{"formula": "rhombohedral Sb3AsTe6", "sg": "R3m, No. 160", "xc": "HSE", "calculated smallest direct band-gap energy E_g,dir [eV]": 0.47, "calculated E_g^SOC [eV]": 0.09}
{"formula": "orthorhombic Ta4GeC2", "sg": "Cmcm, No. 63", "xc": "r²SCAN", "volumetric mass density [g/cm³]": 14.20, "formation energy with respect to competing phases [meV atom⁻¹]": 61, "cohesive energy per atom [eV atom⁻¹]": 7.83, "N(E_F) [per eV per atom]": 0.34}
{"formula": "orthorhombic GaZr6C4", "sg": "Cmcm, No. 63", "xc": "r²SCAN", "K_0 [GPa]": 175}
{"formula": "YIr2B2C", "sg": "I4/mmm", "xc": "r²SCAN", "formation energy [eV atom⁻¹]": -0.6}
{"formula": "rhombohedral Zr5As2Te4", "sg": "R-3m, No. 166", "xc": "the bands' velocities (r²SCAN, with PBEsol's spin-orbit correction)", "unscreened plasma frequency (r2SCAN, spin-orbit corrected where applicable) [eV]": 1.93}
{"formula": "hexagonal Sn3Hf5(0001) surface", "sg": "P63/mcm, No. 193", "xc": "r²SCAN", "electron work function [eV]": 3.4}
{"formula": "tetragonal Ag2PSe4", "sg": "I-42m, No. 121", "xc": "r²SCAN", "net spin moment [μ_B/atom]": 0.0}
{"formula": "chalcopyrite MgSiAs2(110) surface", "sg": "I-42d, No. 122", "xc": "r²SCAN+rVV10", "surface formation energy [J/m^2]": 0.8}
{"formula": "monoclinic FeSc2Si2", "sg": "C2/m, No. 12", "xc": "r²SCAN", "avg. imaginary dielectric constant from band-to-band transitions (800–2500 nm)": 32.5, "spectrally averaged (700–1350 nm) volume-normalised absorption of a small nanosphere in water [μm² per μm³]": 5.0, "spectrally averaged (400–700 nm) volume-normalised absorption of a small nanosphere in water [μm² per μm³]": 15.7}
{"formula": "kesterite SnZnCuAgSe4", "xc": "HSE", "calculated bandgap [eV]": 0.9, "measured": "SnZnCuAgSe4 (alloy, I-4): band gap 1.12 eV (film)"}
{"formula": "monoclinic CrHgTeO6", "sg": "C2/c, No. 15", "xc": "r²SCAN", "modulus of elasticity in shear [GPa]": 37, "elastic modulus (E) [GPa]": 94}
{"formula": "triclinic AgBr2", "sg": "P-1, No. 2", "xc": "r²SCAN+rVV10", "net spin moment [μ_B/atom]": 0.0}